DFT results

When Mg2Al2Te2Se3 in P-3m1, no. 164 is calculated with r2SCAN+rVV10, the G-modulus is 20 GPa and the elastic modulus is 50 GPa.
We ran r²SCAN on P in an interstitial position (P_{i}) in Co3Ni2 in R-3m, no. 166 and found that its binding energy for single-P insertion is -1.36 eV, its lattice volume expansion due to a single phosphorus interstitial is 18.2 Å^3 and its difference in total cell magnetic moment (with minus without one interstitial P atom) is -1.61 Bohr magnetons.
When Co3Pd4 in C2/m is calculated with r²SCAN, the ΔH_f is 0.04 eV/atom.
When Ni5Ir4 in I4/mmm is calculated with r²SCAN, the ΔH_f is 0.02 eV/atom.
When the Mg2RhIn5(001) surface in Cmcm, no. 63 is calculated with r²SCAN (remark: on (001), next to In and Mg), the r²SCAN co-adsorption energy of adjacent H2O fragments is -0.18 eV.
We ran RPBE on the hexagonal Rb3Bi(10-10) surface (remark: relaxed again to a volume 16% larger than its try's) and found that its E_ad of N using RPBE is 2.45 eV.
When CuPt2Se4 in Fd-3m, no. 227 is calculated with r2SCAN+rVV10, the magnetization M is 0.00 Bohr magnetons per atom.
When Pr2CuS in Cmcm, no. 63 is calculated with r²SCAN (remark: another defect is cheaper), the minimum site-exchange energy of two unlike atoms is 2.91 eV.
We ran DFT-LDA on Ti3NbAl2C2 in P3m1, no. 156 and found that its magnetization M is 0.00 Bohr magnetons per atom.
We ran r²SCAN on V18Cr18Ge18C17 in P-3m1, no. 164 (spin-restricted) and found that its average volume per atom is 11.4 Å^3/atom.
We ran r2SCAN+rVV10, against HSE06's band edges on interstitial H in SnGe7Te8 in R3m and found that its ionization energy of the deepest defect level, measured from the nearer band edge is 0.08 eV, its acceptor level above the VBM is 0.08 eV and its H⁺ interstitial formation energy at the valence band edge is 1.82 eV.
We ran r²SCAN on TaRe in Cmmm, no. 65 and found that its ΔH_f is -0.26 eV/atom.
When the KNd2NbO6(011) surface in P21/c, no. 14 is calculated with r²SCAN (remark: 4f levels left out), the ionization energy is 4.19 eV.
We ran r2SCAN, without spin-orbit coupling, over all directions on CdAl4Sb4S in R3m, no. 160 and found that its electron band mass is 0.20 m_0.
When the (111) surface of YB4 in P4/mbm is calculated with r2SCAN+rVV10, the work function is 3.21 eV. When YB4 (phase not stated) is measured, the work function is 3.45 eV (1890 K, effective work function, approximate, thermionic emission).
When the (0001) surface of Ru4Ir3 in R-3m is calculated with r²SCAN, the γ_surf is 2.57 J/m2.
We ran r²SCAN on the (102) surface of Ni5SiB in P4/nbm (no spin) and found that its work function is 4.72 eV.
We ran r²SCAN on ScAgZn4 in F-43m, no. 216 and found that its average volume per atom is 15.8 Å^3/atom.
We ran the study of a defect (r2SCAN+rVV10, against HSE06's band edges) on Ti on the Cu site (Ti_{Cu}) in Cu2Ga2Te3S in C2, no. 5 and found that its defect formation energy at mid-gap under the most favorable growth conditions is 2.45 eV.
When Ga4GeC4 in P63mc, no. 186 is calculated with HSE, the ΔH_f is 0.49 eV/atom.
We ran HSE on CaSm2Mo4O16 in C2/c, no. 15 and found that its crystal density is 5.08 g/cc.
When SrBi2Te4 in R-3m, no. 166 is calculated with the RPA on parting layers (on PBEsol's orbitals, with r2SCAN+rVV10's spacing and relaxation), the RPA interlayer binding energy is 17.1 meV/Å^2.
When stannite-type CuZn2GaS4 is calculated with derived from a search for surface states (r2SCAN) (remark: may differ on a face or cut of like energy), the fraction of the bulk semilocal band gap retained at the surface is 100 %.
We ran r2SCAN+rVV10 on K3GaV2O8 in P-3m1, no. 164 and found that its average volume per atom is 14.1 Å^3/atom.
We ran r2SCAN+rVV10 on the (021) surface of CsBiHgTe3 in Cmcm and found that its γ_surf is 0.33 J/m2.
When Sr4Ir6O19 in I23, no. 197 (share: 10) is calculated with HSE06 with 10% exact exchange, the HSE06 band gap with 10% exact exchange is 0.00 eV.
We ran r²SCAN on BaBi3Fe3TiO12 in R3, no. 146 and found that its equilibrium crystal shape (ECS) flatness is 1.
We ran r²SCAN on Lu2Sn2O7 in Fd-3m and found that its ε_s is 20.9.
We ran r²SCAN on the (211) surface of ZrNiAu in I4mm (no spin) and found that its γ_surf is 1.85 J/m2.
When In2S3 in R-3m is calculated with r2SCAN+rVV10, the theoretical band gap E_g is 0.96 eV. Experiment gives In2S3 (I41/amd) a band gap of 2.12 eV (powder, optical characterisation).
When BaEuN2 in C2/m is calculated with r2SCAN+rVV10, the bulk modulus B_0 is 48 GPa.
We ran r²SCAN on ZnO in F-43m and found that its bulk modulus B_0 is 150 GPa. Measurements on ZnO (wurtzite, P63mc) find a bulk modulus of 142.4 GPa.